First-principles data

Crystal	Space group	Case	expt.	Functional	Result
Ga3Al4N7	C2/m	Hg(Al) (site 2 of 2), 1 out of 16	-	HSE06 hybrid DFT	calculated largest energy gap near the Fermi level 1.995 eV; calculated E_LUMO − E_HOMO 0.771 eV; net magnetic moment of the simulation cell (spin only) 1 μB; maximum local spin moment 0.196 μB
zircon-type lutetium orthovanadate	I4_1/amd	Nb(Lu), 1 out of 6	LuVO4 (I41/amd): optical gap 3.76 eV (at an unstated temperature, by optical absorption, on a single crystal)	DD-RSH-CAM	calculated largest energy gap near the Fermi level 4.253 eV; calculated E_LUMO − E_HOMO 1.277 eV
Ga7P5As2	Imm2	Zn(Ga) (site 4 of 4), 1 out of 14	-	HSE06 hybrid DFT	calculated largest energy gap near the Fermi level 1.485 eV; calculated E_LUMO − E_HOMO 0.000 eV
B1 strontium oxide	-	Ta(Sr), 1 out of 16	undoped SrO (Fm-3m): band gap 5.7 eV	DFT (PBEsol)	calculated largest energy gap near the Fermi level 2.873 eV; calculated E_LUMO − E_HOMO 0.000 eV